Calculated properties

Task: estimate the HSE06 hybrid DFT result for orthorhombic Al$_6$Mn (-1.5% uniaxial deformation along [001]).
Answer: electronic DOS in a window of about ±0.4 eV centered on the Fermi energy 0.216 states/eV per atom, strain-induced change in total energy 1.660 meV per atom and uniaxial stress (tension positive) -2.504 GPa

Task: estimate the r2SCAN meta-GGA result for Co$_4$GeMn$_3$ [Cmmm].
Answer: electronic DOS in a window of about ±0.4 eV centered on the Fermi energy 0.662 states/eV per atom, spin polarisation in the vicinity of the Fermi level 40.06 %, largest on-site spin moment 3.277 Bohr magnetons and energy difference ΔE with respect to the I4/mmm ordered configuration 26.96 meV per atom

In experiments on unstrained O4V2Zn (I41/amd), the ordered moment is 0.65 μB (for V, 1.8 K, neutron powder diffraction).
Task: estimate the SOGGA result for tetragonal spinel O$_4$V$_2$Zn (ε$_{biax}$ = +3% in the (001) plane, all other strains zero).
Answer: electronic DOS in a window of about ±0.4 eV centered on the Fermi energy 0.703 states/eV per atom and largest on-site spin moment 1.587 Bohr magnetons

Task: estimate the v2-sregTM result for NbV7B8 [C2] (+1% biaxial strain in the (001) plane).
Answer: electronic DOS in a window of about ±0.4 eV centered on the Fermi energy 0.366 states/eV per atom

Q: What does r2SCAN meta-GGA give for AgCo$_2$CuNi$_{12}$ [Cmmm]?
A: The electronic DOS in a window of about ±0.4 eV centered on the Fermi energy is 1.054 states/eV per atom, the spin polarisation in the vicinity of the Fermi level is -72.65 % and the largest on-site spin moment is 2.047 Bohr magnetons.

Task: estimate the r2SCAN meta-GGA result for Sr3CaAg8 [C2] (at 1 GPa).
Answer: electronic DOS in a window of about ±0.4 eV centered on the Fermi energy 0.371 states/eV per atom

Q: What does DFT (PBEsol) give for BCNi$_2$ [Cc]?
A: The electronic DOS in a window of about ±0.4 eV centered on the Fermi energy is 0.466 states/eV per atom, the highest phonon frequency at q = 0 for the cell used in the calculation is 1089 1/cm and the energy difference ΔE with respect to the Amm2 ordered configuration is 23.68 meV per atom.

Task: estimate the HSE06 hybrid DFT result for Al$_3$AsSb$_2$ [Cmcm].
Answer: electronic DOS in a window of about ±0.4 eV centered on the Fermi energy 0.248 states/eV per atom

Q: What does r2SCAN+SOC give for Bi$_2$Hf$_6$Sn [P$\bar{6}$2c]?
A: The electronic DOS in a window of about ±0.4 eV centered on the Fermi energy is 0.593 states/eV per atom.

Q: What does DFT (PBEsol) give for WMoRu5Ir [Amm2]?
A: The electronic DOS in a window of about ±0.4 eV centered on the Fermi energy is 0.846 states/eV per atom.

Q: What does DFT (PBEsol) give for AgCr$_3$S$_8$ [C2/m]?
A: The electronic DOS in a window of about ±0.4 eV centered on the Fermi energy is 0.413 states/eV per atom, the spin polarisation in the vicinity of the Fermi level is 13.39 % and the largest on-site spin moment is 2.519 Bohr magnetons.

Q: What does DFT (PBEsol) give for NiRh$_6$V$_5$ [Immm] (-1% uniaxial deformation along [100])?
A: The electronic DOS in a window of about ±0.4 eV centered on the Fermi energy is 0.990 states/eV per atom, the strain-induced change in total energy is 0.748 meV per atom and the uniaxial stress (tension positive) is -1.831 GPa.

Q: What does r2SCAN-L give for MoS$_2$TaTe$_2$ [P3m1]?
A: The electronic DOS in a window of about ±0.4 eV centered on the Fermi energy is 0.504 states/eV per atom.

Task: estimate the MS-PBEl result for Ni5Si [Pmmn] (no spin).
Answer: electronic DOS in a window of about ±0.4 eV centered on the Fermi energy 1.135 states/eV per atom

Task: estimate the DFT (PBEsol) result for As$_2$BiP$_3$Y$_6$ [C2/m] (using the La$_6$P$_3$As$_2$Bi cell parameters).
Answer: electronic DOS in a window of about ±0.4 eV centered on the Fermi energy 0.149 states/eV per atom

Q: What does r2SCAN meta-GGA give for SrCd6ZnAg3 [Amm2]?
A: The electronic DOS in a window of about ±0.4 eV centered on the Fermi energy is 0.382 states/eV per atom.

Task: estimate the rSCAN result for C$_2$Hf$_2$SSeZr$_2$ [P3m1] (ordered P3m1 structure with 5% unlike-atom pairs).
Answer: electronic DOS in a window of about ±0.4 eV centered on the Fermi energy 0.207 states/eV per atom

Task: estimate the DFT (PBEsol) result for YZn2AlGa [P2221].
Answer: electronic DOS in a window of about ±0.4 eV centered on the Fermi energy 0.245 states/eV per atom and energy difference ΔE with respect to the Pma2 ordered configuration -0.889 meV per atom

Task: estimate the DFT (PBEsol) result for AuCaCuSn$_2$ [P1].
Answer: electronic DOS in a window of about ±0.4 eV centered on the Fermi energy 0.381 states/eV per atom and energy difference ΔE with respect to the P2/c ordered configuration 2.298 meV per atom

Task: estimate the DFT (PBEsol) result for Nb$_{11}$Ru [Immm] (+1.5% uniaxial deformation along [010]).
Answer: electronic DOS in a window of about ±0.4 eV centered on the Fermi energy 1.094 states/eV per atom, strain-induced change in total energy 2.293 meV per atom and uniaxial stress (tension positive) 3.232 GPa

Task: estimate the WC result for Zr7C3N4 [R-3m].
Answer: electronic DOS in a window of about ±0.4 eV centered on the Fermi energy 0.272 states/eV per atom

Q: What does DFT (PBEsol) give for MoRu$_{12}$ [Im$\bar{3}$] (ε$_{biax}$ = +1.5% in the (001) plane, all other strains zero)?
A: The electronic DOS in a window of about ±0.4 eV centered on the Fermi energy is 1.147 states/eV per atom, the strain-induced change in total energy is 12.32 meV per atom and the direction-averaged in-plane stress σ$_{ip}$ (positive for tension) is 9.892 GPa.

Task: estimate the DFT-LDA result for Mg4Pd2GaAl [P-6m2] (remark: doubtful: the k-mesh, or the interpolation on it, may be too coarse).
Answer: electronic DOS in a window of about ±0.4 eV centered on the Fermi energy 0.293 states/eV per atom

Q: What does r2SCAN meta-GGA give for In$_2$S$_6$Ta$_3$ [R32] (remark: doubtful: this method may have relaxed the cell to another structure than the given one)?
A: The electronic DOS in a window of about ±0.4 eV centered on the Fermi energy is 0.253 states/eV per atom.

Q: What does r2SCAN+D3(BJ) give for S$_6$SnV$_2$ [C2/m] (treated as non-magnetic) (remark: doubtful: the average over energy may be far from the value at the Fermi level itself, and can even change the other way)?
A: The electronic DOS in a window of about ±0.4 eV centered on the Fermi energy is 0.545 states/eV per atom.

Task: estimate the DFT-LDA result for Cu$_4$ScYZr$_6$ [I4mm].
Answer: electronic DOS in a window of about ±0.4 eV centered on the Fermi energy 0.903 states/eV per atom

Task: estimate the DFT-LDA result for ordered Hf$_{0.5}$Zr$_{0.5}$Pd$_3$ [P4/mmm] (remark: doubtful: the average over energy may be far from the value at the Fermi level itself, and can even change the other way).
Answer: electronic DOS in a window of about ±0.4 eV centered on the Fermi energy 0.660 states/eV per atom

Task: estimate the TM result for C$_{26}$H$_{12}$Cl$_4$GaSe$_{14}$ [P2$_1$/m] (using the C$_{26}$H$_{12}$Cl$_4$GaS$_{14}$ cell parameters).
Answer: electronic DOS in a window of about ±0.4 eV centered on the Fermi energy 0.051 states/eV per atom

Q: What does rev-vdW-DF2 give for ClISe$_8$Ta$_2$ [P1] (using the Ta$_2$Te$_8$ICl cell parameters)?
A: The electronic DOS in a window of about ±0.4 eV centered on the Fermi energy is 0.543 states/eV per atom.

Q: What does DFT-LDA give for N$_2$NbSc [P$\bar{6}$m2]?
A: The electronic DOS in a window of about ±0.4 eV centered on the Fermi energy is 0.204 states/eV per atom.

Q: What does r2SCAN meta-GGA give for MgMnRu2 [R-3m]?
A: The electronic DOS in a window of about ±0.4 eV centered on the Fermi energy is 0.943 states/eV per atom and the largest on-site spin moment is 3.006 Bohr magnetons.

Task: estimate the r2SCAN meta-GGA result for C18H8N4Te2 [C2/m] (-1% biaxial strain in the (001) plane).
Answer: electronic DOS in a window of about ±0.4 eV centered on the Fermi energy 0.130 states/eV per atom